formula & space group & measured & functional & remark & result \\
\hline
trigonal ordered In0.5Sc0.5N & P3m1 & - & DFT-PBE & doubtful & hole effective mass (harmonic mean over directions) 0.582 m₀ \\
hexagonal Pt2Si & - & - & DFT-PBE & - & DOS near EF (about ±0.2 eV) 0.218 states/eV per atom \\
rhombohedral KLaS2 & R-3m & KLaS2 (R-3m): band gap = 3.82 eV (doped, band edge in photoluminescence excitation) & HSE03 & - & calculated VBM–CBM gap 3.28 eV \\
full-Heusler ScPd2Sn & - & volume = 17.19 Å³/atom (diffraction) & MS2 & - & cell volume per atom 17.3 Å3/atom \\